DFT results

| compound | symmetry | system | functional | volume [Å3/atom] | experiment |
|---|---|---|---|---|---|
| monoclinic TiNbO4 | P21 | - | r²SCAN | 10.3 | - |
| trigonal CaMg2AsP | P3m1 | - | r²SCAN | 22.3 | - |
| orthorhombic ScWOs | Imma | - | r²SCAN | 17.4 | - |
| monoclinic CuZnAl2GeSi2BN8 | Pc | - | HSE06 | 9.7 | - |
| CoAuO2 | P63/mmc | no spin | r²SCAN+rVV10 | 10.8 | - |
| CoNiSi | Pnma | - | r²SCAN | 10.6 | - |
| rhombohedral Hf3Cu3Sn3Sb | R3c | - | r²SCAN+rVV10 | 19.0 | - |
| rhombohedral K4Bi3SbO12 | R3 | - | r²SCAN | 16.3 | - |
| monoclinic CuReO4 | P2/c | - | r²SCAN+U+rVV10 | 11.0 | - |
| rhombohedral CuSb2Te | R-3m | - | r²SCAN+D4 | 28.0 | - |
| Cu16Se3S5 | Pm | - | r²SCAN | 16.8 | - |
| cubic La2Al2O | Fd-3m | - | r²SCAN | 20.8 | - |
| Na6Sr4CaCdIn6O18 | C2 | - | r²SCAN | 13.4 | - |
| scheelite-type CaZnF4 | - | - | r²SCAN | 12.7 | volume 13.00 Å³/atom (diffraction) |
| tetragonal Hf4Ta4Si9As3SeS3 | P4mm | - | r²SCAN | 16.5 | - |
| monoclinic KNaBaCu4O8 | P21/m | - | r²SCAN+U | 15.1 | - |
| trigonal YCuTe2 | P-3m1 | - | r²SCAN+rVV10 | 28.3 | - |
| LiCa3AlAs2S2 | R3m | - | r²SCAN+rVV10 | 21.8 | - |
| orthorhombic Ac4Be3O9 | Amm2 | - | HSEsol | 15.3 | - |
| monoclinic Cs2PbHf2O6 | P21/c | - | r²SCAN | 19.0 | - |
| HoAsO4 | I41/amd | - | HSE06 | 12.9 | - |
| tetragonal SmAgTiO4 | P-421m | - | r²SCAN | 12.8 | - |
| orthorhombic Ba3GeS4 | Pmn21 | - | HSE06 | 31.4 | - |
| Li4Ti5O12 | Imma | - | HSE06 | 10.3 | - |